1. 3R-NbS2 (R3m): r2SCAN (remark: doubtful: it includes the strain energy of another functional's geometry) energy of formation -1.2 eV/atom; vs measured: NbS2 (phase not stated): formation enthalpy -356 kJ/mol (298.15 K)
2. Ag3Ga2Ti5 (P3m1): PET-OMat-S (machine-learned potential) energy of formation 0.0 eV/atom
3. CoNi2Sn3 (P-3m1): AM05 energy of formation 0.0 eV/atom
4. Cd3GeO (Pm-3m): AM05 (remark: doubtful: it includes the strain energy of another functional's geometry) energy of formation 0.0 eV/atom
5. TiRu5Al4 (P4/mmm): PET-OMat-S (machine-learned potential) energy of formation -0.7 eV/atom
6. BaSr4Y4 (I4/mmm): PBEsol energy of formation 0.2 eV/atom
7. SeSnTeZn (P3m1): rVV10 energy of formation -0.3 eV/atom
8. IrCoPb2 (P4/mmm): MACE-MPA-0 (machine-learned potential) energy of formation 0.6 eV/atom
9. Hf2S4Se2Zr (P-3m1): r2SCAN+D3(BJ) energy of formation -1.8 eV/atom
10. Sb2U (P4/nmm): MACE-MPA-0 (machine-learned potential) energy of formation -0.3 eV/atom; vs measured: formation enthalpy -175.7 kJ/mol (298.15 K, National Bureau of Standards evaluation of thermochemical data)
11. MnSb2Sc (P-3m1): HSE06 energy of formation -0.6 eV/atom
12. Ta2RuPt (Cmmm): PBEsol energy of formation -0.5 eV/atom
13. Al3LaO9Y2 (Cm): LDA (remark: doubtful: it includes the strain energy of another functional's geometry) energy of formation -3.4 eV/atom
14. Cl6Cu2Mo (R3): r2SCAN+D3(BJ) energy of formation -0.9 eV/atom
15. AgI4Li3 (Pc): MACE-MPA-0 (machine-learned potential) energy of formation -1.1 eV/atom
16. Cl6In2MnPb (R-3): r2SCAN energy of formation -1.3 eV/atom